r2SCAN meta-GGA gives a (100)-oriented slab of intermetallic TiPt (approx. thickness 9 Å, Au instead of the outermost Pt) a calculated band gap of 0.00 eV.
GW (G₀W₀@PBE) predicts that ordered Al0.5Ga1.5O3 in R3, rhombohedral has a calculated band gap of 4.89 eV. Measurements on Al0.5Ga1.5O3 (alloy, monoclinic beta, C2/m) find a band gap of 5.15 eV (film, XPS energy loss onset).